{"formula": "Ca2N", "sg": "R-3m", "case": "biaxially strained by +1.5% in the (0001) plane", "xc": "GGA-PBEsol", "calculated energy band gap [eV]": 0.0}
{"formula": "SrGaGeH", "sg": "P3m1", "xc": "GW (G₀W₀@PBEsol)", "calculated energy band gap [eV]": 0.9}
{"formula": "rock salt NaI", "xc": "GW (G₀W₀@PBE)", "calculated energy band gap [eV]": 5.6, "observed": "band gap 5.9 eV (300 K, Tl-activated scintillator)"}
{"formula": "Na2MgZnAs2", "sg": "P-4m2", "xc": "PBE0@PBE", "calculated energy band gap [eV]": 1.9}
{"formula": "Al2AsP", "sg": "P-4m2", "xc": "GW (G₀W₀@PBEsol)", "calculated energy band gap [eV]": 1.8}
{"formula": "greenockite (CdS)", "xc": "GW (G₀W₀@PBEsol)", "calculated energy band gap [eV]": 2.0, "observed": "band gap 2.4 eV (295 K)"}
{"formula": "MgAgAs-type TiPtGe", "case": "external pressure of 6 GPa", "xc": "LDA", "calculated energy band gap [eV]": 0.9}
{"formula": "Si2GeSn", "sg": "P-4m2", "case": "biaxially strained by -1% in the (001) plane", "xc": "LDA", "remark": "doubtful: the gap is so narrow that the bands may be crossed or inverted", "calculated energy band gap [eV]": 0.1}
{"formula": "B1 ZnSe", "xc": "GGA-PBEsol", "calculated energy band gap [eV]": 0.0, "observed": "ZnSe (F-43m): band gap 2.69 eV"}
{"formula": "ZnO", "sg": "F-43m", "xc": "LDA", "calculated energy band gap [eV]": 0.6, "observed": "band gap 3.27 eV (zinc blende)"}
{"formula": "LiGaGe", "sg": "F-43m", "case": "using the LiAlGe cell parameters", "xc": "vdW-DF-cx", "calculated energy band gap [eV]": 0.0}
{"formula": "Ag3Sn", "sg": "Pm-3m", "xc": "WC", "calculated energy band gap [eV]": 0.0, "observed": "Ag3Sn (Pmmn): band gap 0 eV (a metal, no gap)"}
{"formula": "frankdicksonite (BaF2)", "case": "external pressure of 12 GPa", "xc": "GLLB-SC", "calculated energy band gap [eV]": 12.5, "observed": "BaF2 (fluorite, Fm-3m) at ambient pressure: band gap 10.59 eV (low temperature)"}
{"formula": "HfPtSi", "sg": "F-43m", "case": "biaxially strained by -1.5% in the (111) plane", "xc": "GW (G₀W₀@PBE)", "calculated energy band gap [eV]": 1.6}
{"formula": "AlBAs2", "sg": "R3m", "case": "biaxially strained by +0.8% in the (0001) plane", "xc": "PBEsol+D3(BJ)", "calculated energy band gap [eV]": 0.4}
{"formula": "ZnSiN2", "sg": "P3m1", "case": "ε_biax = +2% in the (10-10) plane, all other strains zero", "xc": "PBE+D3(BJ)", "calculated energy band gap [eV]": 0.6}
{"formula": "body-centered cubic V", "case": "biaxially strained by +0.5% in the (001) plane", "xc": "r²SCAN", "calculated energy band gap [eV]": 0.0, "observed": "unstrained V (Im-3m): band gap 0 eV (a metal, no gap)"}
{"formula": "AgNi", "sg": "P-3m1", "case": "on the lattice of RuNi", "xc": "LDA", "calculated energy band gap [eV]": 0.0}
{"formula": "GaBNP", "sg": "P3m1", "xc": "HSE06", "calculated energy band gap [eV]": 1.5}
{"formula": "HfNiSi", "sg": "F-43m", "xc": "GW (G₀W₀@PBE)", "calculated energy band gap [eV]": 1.3}
{"formula": "wurtzite BN", "xc": "GW (G₀W₀@PBE)", "calculated energy band gap [eV]": 6.7, "observed": "BN (hexagonal, P63/mmc): band gap 6.4 eV (approximate)"}
{"formula": "B2 NiAl", "case": "external pressure of 5 GPa", "xc": "GGA-PBEsol", "calculated energy band gap [eV]": 0.0, "observed": "NiAl (CsCl structure, Pm-3m) at ambient pressure: band gap 0 eV (metallic, no gap)"}
{"formula": "γ-TiAl", "sg": "P4/mmm", "case": "external pressure of 20 GPa", "xc": "LDA", "calculated energy band gap [eV]": 0.0, "observed": "TiAl (phase not stated) at ambient pressure: band gap 0 eV (metallic, no gap)"}
{"formula": "TiWRuC", "sg": "P63mc", "xc": "LDA", "calculated energy band gap [eV]": 0.0}